1. YTeH (C2/m): rVV10 (remark: without LO-TO splitting) highest zone-center phonon frequency 4244 cm-1
2. Fe2Ni3Ag (P4/mmm): DFT-LDA formation energy 0.08 eV/atom
3. BaPtBiO6 (P312), uniaxially strained by +1% along [11-20]: r2SCAN meta-GGA lattice constant a 5.437 Å, lattice constant c 5.748 Å, density 7.138 g/cm³, mean distance to the nearest neighbour 2.069 Å, shortest distance from Ba to its first shell of neighbours 2.682 Å, longest distance from Ba to its first shell of neighbours 2.693 Å
4. Mg5PdIn (P4/mmm): HSE06 hybrid DFT density of states within about 0.2 eV of the Fermi level 0.281 states/eV per atom
5. BaZn2 (P6/mmm): r2SCAN meta-GGA formation energy -0.20 eV/atom
6. Sr2Zn2In2CdGa3 (C2): DFT (PBEsol) density of states within about 0.4 eV of the Fermi level 0.339 states/eV per atom, highest zone-centre vibration of the computed cell 224.9 cm⁻¹, energy of mixing from SrZnInGa2 and SrZnInCd2 in the Imm2 structure 11.61 meV/atom
7. SBN50 (BaSrNb4O12) (P2/m): HSE06 hybrid DFT theoretical band gap 4.15 eV; vs measured: Ba0.5Sr0.5Nb2O6 (alloy, P4bm): optical gap = 3.4 eV (indirect, with tail to 2.6 eV, photoelectrolysis quantum efficiency)
8. GaNbO4 (C2/m), +1.5% biaxial strain in the (010) plane: r2SCAN+rVV10 volume 12.6 Å³/atom; vs measured: unstrained GaNbO4 (C2): volume = 12.59 Å³/atom (diffraction)
9. Cs3Ag2Cl2Br3 (I4/mmm), uniaxially strained by +2% along [110]: r2SCAN meta-GGA lowest optical phonon at the zone centre (negative if imaginary) 15.44 cm⁻¹, mean electronic relative permittivity 2.869, long-wavelength refractive index (mean over directions) 1.694
10. TaMoPt6 (P-6m2): SevenNet-0 (machine-learned potential) bulk modulus 240 GPa
11. Mg4RhAu (P4/mmm), constrained to the Mg4RhCu lattice: HSE06 hybrid DFT density of states within about 0.2 eV of the Fermi level 0.238 states/eV per atom
12. alpha-lithium oxide, +1.6% biaxial strain parallel to (110): r2SCANh theoretical smallest direct gap 6.803 eV
13. Pt4Ag (C2/m): optB88-vdW density of states within about 0.4 eV of the Fermi level 1.189 states/eV per atom
14. Ca2C3 (C2/m): RPA@r2SCAN formation energy -0.23 eV/atom
15. Mn2PdGe (P4/mmm): r2SCAN+SOC density of states within about 0.2 eV of the Fermi level 0.493 states/eV per atom, largest spin moment on one atom 3.967 μB, largest orbital moment on one atom, in size 0.013 μB
16. Ba4SiGeO8 (Pmn21), P = 4 GPa: rigid-ion Morse (force field) (remark: without LO-TO splitting) highest zone-center phonon frequency 933 cm-1
17. L-Mg2NF, -2% biaxial strain parallel to (110): DFT (PBEsol) strain normal to the (110) plane 0.811 %
18. KCu4P3 (R-3m): r2SCAN meta-GGA formation energy -0.17 eV/atom
19. Na2HOBr (P21/m): AFQMC cohesive energy 3.372 eV/atom
20. CdI2-type hafnium diselenide: CAM-B3LYP theoretical band gap 3.72 eV; vs measured: band gap = 1.13 eV (CdI2 type, indirect, optical absorption)
21. tetragonal KN3 (I4/mcm): r2SCAN meta-GGA lattice constant a 6.100 Å, lattice constant c 7.016 Å, density 2.064 g/cm³, mean distance to the nearest neighbour 1.619 Å; vs measured: a = 6.09, c = 7.056 Å (tetragonal, 298 K), density = 2.04 g/cm³ (293 K)
22. L12 TiCo3 (Pm-3m), +1.5% biaxial strain parallel to (001): rSCAN (remark: doubtful) density of states within about 0.2 eV of the Fermi level 0.821 states/eV per atom, mean Fermi velocity 2.819 10⁵ m/s, spin polarisation near the Fermi level -91.36 %, largest spin moment on one atom 1.421 μB
23. LaAgTe2 (P-421m): DFT (PBEsol) density 6.585 g/cm³, mean distance to the nearest neighbour 2.963 Å, lattice constant a 7.166 Å, lattice constant c 4.930 Å, mean distance from the La site to its 6 nearest neighbours 3.149 Å
24. InGa5BAs7 (R3m), uniaxially strained by -1.5% along [0001]: DFT (PBEsol) energy relative to the unstrained cell 2.218 meV/atom, uniaxial stress, positive in tension -2.136 GPa